Benchmark for delafossite ScAgO2

Lattice constant a. Calculations give 3.213 Å with r²SCAN, 3.217 Å with HSE06, 3.196 Å with PBEsol and 3.241 Å with PBE. Measurements give 3.211 Å (3-layer polytype, powder).

Band gap. Calculations give 2.22 eV with MS2, 2.08 eV with LDA, 3.53 eV with HSE06, 2.19 eV with PBEsol, 3.46 eV with GW (G0W0 from PBE), 2.13 eV with PBE, 3.70 eV with GW (G0W0 from r2SCAN), 3.32 eV with r2SCANh, 3.09 eV with TASK, 2.89 eV with mBJ, 2.11 eV with WC, 2.52 eV with r²SCAN, 3.58 eV with HSE06+D3 and 3.99 eV with DD-r2SCANH with spin-orbit coupling. In the lab it is 3.8 eV (optical gap, powder, diffuse reflectance).

Lattice constant c. Calculations give 18.42 Å with PBEsol, 18.55 Å with HSE06, 18.62 Å with r²SCAN and 18.69 Å with PBE. Measurements give 18.538 Å (3-layer polytype, powder).